First-principles data

According to GLLB-SC, wurtzite AlP (space group P63mc) has a mean electron mass of 0.34 electron masses.
According to PBE, Li2TiSiO5 (space group P4/nmm) (-0.75% biaxial strain in the (001) plane) has a hole mass (harmonic mean over directions) of 1.587 m_e, an energy relative to the unstrained cell of 0.788 meV/atom and a mean in-plane stress, positive in tension of -1.624 GPa.
At the MACE-MPA-0 (machine-learned potential) level, NbP (space group P63/mmc) (started as wurtzite) shows a volume of 19.5 Å³ per atom.
According to GFN1-xTB (tight binding), CuPt-ordered In0.5Ga0.5P (space group R3m) (at 4.5 gigapascals) has a lowest optical phonon at the zone centre (negative if imaginary) of 43.92 cm⁻¹.
According to HSE06, Ca4P2O (space group I4/mmm) has a calculated band gap of 2.08 eV.
At the WC level, orthorhombic BiAlO3 (space group Pmm2) (at 3 gigapascals) (remark: doubtful) shows a density of states within about 0.2 eV of the Fermi level of 0.413 states/eV per atom.
At the r2SCAN level, Ga5AlN6 (space group P3m1) (+1.6% biaxial strain in the (0001) plane) shows a calculated band gap of 2.48 eV.
Experimentally, SrTe (Fm-3m) has a smallest direct gap of 3.6 eV (optical spectroscopy). According to GW (G0W0@PBE), rock-salt SrTe (space group Fm-3m) has a calculated smallest direct gap of 3.682 eV.